Computed values

Experimentally, Nb3Si (Pm-3m) has a volume of 18.79 Å³/atom (diffraction). At the PET-OMat-S (machine-learned potential) level, A15 Nb$_3$Si shows a volume of 16.8 Å^3/atom.

At the r2SCAN level, Co$_2$NiPd [No. 156] shows an enthalpy of formation of 0.06 eV/atom.